Within PET-OMat-S (machine-learned potential), Ni3W (P6_3/mmc) is found to have an elastic tensor component C44 of 72.72 GPa, a Voigt-Reuss-Hill Poisson ratio ν_VRH of 0.336, an isotropic aggregate VP of 5.364 km s⁻¹, an isotropic aggregate VS of 2.664 km s⁻¹ and an elastic Debye temperature θD of 389.8 K.
Within MACE-MPA-0 (machine-learned potential), IrHfSi (P-62m) is found to have an elastic tensor component C44 of 117.5 GPa, a Voigt-Reuss-Hill Poisson ratio ν_VRH of 0.303, an isotropic aggregate VP of 5.139 km s⁻¹, an isotropic aggregate VS of 2.730 km s⁻¹ and an elastic Debye temperature θD of 361.8 K. When IrHfSi (orthorhombic Co2Si-type, Pnma) is measured, the Debye temperature is 323 K (ceramic, calorimetric, low-temperature heat capacity).
Within PET-OMat-S (machine-learned potential), Ni2PtCo6 (P-3m1) is found to have an elastic tensor component C44 of 83.87 GPa, a Voigt-Reuss-Hill Poisson ratio ν_VRH of 0.262, an isotropic aggregate VP of 5.434 km s⁻¹, an isotropic aggregate VS of 3.087 km s⁻¹ and an elastic Debye temperature θD of 451.5 K.
Within DFT (PBEsol), Sn2In (I4/mmm) is found to have an elastic tensor component C44 of 10.81 GPa.